First-principles data

crystal	symmetry	case	functional	result	lab value
InAlN2	No. 166	-	PBEsol	cell length a 3.075 angstrom; cell parameter along the c axis 15.27 angstrom; mass density 6.762 g cm⁻³; ⟨dNN⟩ 2.139 angstrom; minimum first-shell distance around N 2.090 angstrom; longest N–neighbour distance in the first coordination sphere 2.288 angstrom	-
Mo2S3Se	R3m	-	PBE+D3(BJ)	cell length a 3.183 angstrom; cell parameter along the c axis 36.38 angstrom; mass density 5.726 g cm⁻³; ⟨dNN⟩ 2.421 angstrom; minimum first-shell distance around S 2.396 angstrom; longest S–neighbour distance in the first coordination sphere 2.407 angstrom	-
anhydrite (anhydrous calcium sulfate)	-	biaxial ε∥ = -0.5%, (100) plane	PBEsol	cell length a 7.007 angstrom; b lattice parameter 6.152 angstrom; cell parameter along the c axis 6.968 angstrom; mass density 3.010 g cm⁻³; ⟨dNN⟩ 1.624 angstrom; minimum first-shell distance around Ca 2.325 angstrom	CaSO4 (Cmcm): a = 6.992, b = 6.24, c = 6.999 Å (diffraction, on the paper's own axes); unstrained CaSO4 (anhydrite, Cmcm): density = 2.95 g/cm³ (given as specific gravity)
diantimony triselenide (Sb2Se3)	-	2D slab, uniaxial Δa/a0 = +1%, with a the shortest lattice vector	PBEsol	cell length a 4.011 angstrom; b lattice parameter 9.895 angstrom; ⟨dNN⟩ 2.695 angstrom; vertical distance between the top and bottom atoms 6.015 angstrom; minimum first-shell distance around Sb 2.617 angstrom; longest Sb–neighbour distance in the first coordination sphere 2.988 angstrom	-
ZnBi	Pbca	+0.8% biaxial strain in the (001) plane	PBEsol	cell length a 6.431 angstrom; b lattice parameter 8.008 angstrom; cell parameter along the c axis 8.232 angstrom; mass density 8.597 g cm⁻³; ⟨dNN⟩ 2.691 angstrom; minimum first-shell distance around Bi 2.737 angstrom	-
SnSTe	No. 156	uniaxial strain ∥ [0001]: +2%	r2SCAN+D3(BJ)	cell length a 3.876 angstrom; cell parameter along the c axis 25.57 angstrom; mass density 5.557 g cm⁻³; ⟨dNN⟩ 2.747 angstrom; minimum first-shell distance around S 2.630 angstrom; longest S–neighbour distance in the first coordination sphere 2.649 angstrom	-
Rh2O3(II)-type gallium sesquioxide	-	-	PBEsol	cell length a 7.366 angstrom; b lattice parameter 5.018 angstrom; cell parameter along the c axis 5.124 angstrom; mass density 6.573 g cm⁻³; ⟨dNN⟩ 1.943 angstrom; minimum first-shell distance around Ga 1.937 angstrom	Ga2O3 (α, R-3c): density = 6.48 g/cm³ (293 K)
CsTlAs2F12	P-1	-2.4% biaxial strain in the (001) plane	PBE	cell length a 5.134 angstrom; b lattice parameter 5.141 angstrom; cell parameter along the c axis 10.76 angstrom; mass density 4.276 g cm⁻³; ⟨dNN⟩ 1.940 angstrom; minimum first-shell distance around Tl 3.048 angstrom	-
MgPtTiO4	No. 74	-	PBEsol	cell length a 5.707 angstrom; b lattice parameter 5.904 angstrom; cell parameter along the c axis 9.848 angstrom; mass density 6.630 g cm⁻³; ⟨dNN⟩ 1.990 angstrom; minimum first-shell distance around Mg 1.998 angstrom	-
GaBS2	No. 187	biaxial ε∥ = -2.4%, (0001) plane	rev-vdW-DF2	cell length a 3.208 angstrom; cell parameter along the c axis 14.87 angstrom; mass density 3.624 g cm⁻³; ⟨dNN⟩ 2.063 angstrom; minimum first-shell distance around S 2.029 angstrom; longest S–neighbour distance in the first coordination sphere 2.250 angstrom	-
MgScGaSnN4	No. 6	-	PBEsol	cell length a 5.360 angstrom; b lattice parameter 3.369 angstrom; cell parameter along the c axis 5.903 angstrom; mass density 4.887 g cm⁻³; ⟨dNN⟩ 2.013 angstrom; lattice angle β of the conventional cell 90.19 deg	-
WMoO6	No. 25	pressurized to 20 GPa	PBE	cell length a 3.700 angstrom; b lattice parameter 7.339 angstrom; cell parameter along the c axis 3.815 angstrom; mass density 6.024 g cm⁻³; ⟨dNN⟩ 1.799 angstrom; longest W–neighbour distance in the first coordination sphere 1.867 angstrom	-
NiCuAl2	No. 123	biaxial ε∥ = +2.4%, (001) plane	PBEsol	cell length a 2.962 angstrom; cell parameter along the c axis 5.658 angstrom; mass density 5.895 g cm⁻³; ⟨dNN⟩ 2.512 angstrom; minimum first-shell distance around Cu 2.559 angstrom; longest Cu–neighbour distance in the first coordination sphere 2.559 angstrom	-
scandium orthotantalate (ScTaO4)	No. 115	-	r²SCAN	cell length a 3.489 angstrom; cell parameter along the c axis 5.183 angstrom; mass density 7.632 g cm⁻³; ⟨dNN⟩ 2.010 angstrom	-
PtCoO2	No. 166	pressurized to 3 GPa	PBEsol	cell length a 2.794 angstrom; cell parameter along the c axis 17.70 angstrom; mass density 11.90 g cm⁻³; ⟨dNN⟩ 1.906 angstrom; minimum first-shell distance around Co 1.880 angstrom; longest Co–neighbour distance in the first coordination sphere 1.880 angstrom	PtCoO2 (delafossite, R-3m) at ambient pressure: a = 2.82, c = 17.8 Å
ZrTi7Si8	No. 38	biaxial ε∥ = -0.8%, (100) plane	PBEsol	cell length a 3.664 angstrom; b lattice parameter 14.83 angstrom; cell parameter along the c axis 8.601 angstrom; mass density 4.625 g cm⁻³; ⟨dNN⟩ 2.592 angstrom; minimum first-shell distance around Si 2.535 angstrom	-
CdCl2-type nickelous chloride	-	biaxial ε∥ = +1%, (0001) plane	rev-vdW-DF2	cell length a 3.483 angstrom; cell parameter along the c axis 16.85 angstrom; mass density 3.647 g cm⁻³; ⟨dNN⟩ 2.393 angstrom; minimum first-shell distance around Ni 2.393 angstrom; longest Ni–neighbour distance in the first coordination sphere 2.393 angstrom	unstrained NiCl2 (CdCl2 type, R-3m): a = 3.481, c = 17.3 Å (298 K); unstrained NiCl2 (hexagonal, R-3m): density = 3.55 g/cm³ (298 K)
HfZrTa2Te8	No. 10	-	PBE+D3(BJ)	cell length a 6.498 angstrom; b lattice parameter 3.743 angstrom; cell parameter along the c axis 13.18 angstrom; mass density 8.559 g cm⁻³; ⟨dNN⟩ 2.829 angstrom; lattice angle β of the conventional cell 90.14 deg	-
ZrWC2	No. 25	uniaxial strain ∥ [001]: -3%	r²SCAN	cell length a 2.882 angstrom; b lattice parameter 3.102 angstrom; cell parameter along the c axis 5.232 angstrom; mass density 10.62 g cm⁻³; ⟨dNN⟩ 2.216 angstrom; minimum first-shell distance around Zr 2.329 angstrom	-
FePt3	P4/mmm	+0.75% biaxial strain in the (001) plane	PBEsol	cell length a 3.902 angstrom; cell parameter along the c axis 3.794 angstrom; mass density 18.43 g cm⁻³; ⟨dNN⟩ 2.721 angstrom; minimum first-shell distance around Pt 2.721 angstrom; longest Pt–neighbour distance in the first coordination sphere 2.759 angstrom	unstrained FePt3 (isoferroplatinum, Pm-3m): density = 18.42 g/cm³ (calculated from X-ray cell)
Lu2ScAlO6	No. 148	-	PBEsol	cell length a 5.434 angstrom; cell parameter along the c axis 13.13 angstrom; mass density 7.681 g cm⁻³; ⟨dNN⟩ 1.980 angstrom; minimum first-shell distance around O 1.910 angstrom; longest O–neighbour distance in the first coordination sphere 2.392 angstrom	-
Pb2HfZrO6	No. 123	-	PBE	cell length a 4.169 angstrom; cell parameter along the c axis 8.342 angstrom; mass density 8.932 g cm⁻³; ⟨dNN⟩ 2.252 angstrom	-
Zr6IrNi6Al16	Fm-3m	-	PBE	cell length a 12.12 angstrom	-
In2GaAl5N8	No. 156	biaxial ε∥ = +0.8%, (0001) plane	PBE	cell length a 3.267 angstrom; cell parameter along the c axis 21.10 angstrom; mass density 4.650 g cm⁻³; ⟨dNN⟩ 1.937 angstrom; minimum first-shell distance around Ga 1.951 angstrom; longest Ga–neighbour distance in the first coordination sphere 1.990 angstrom	-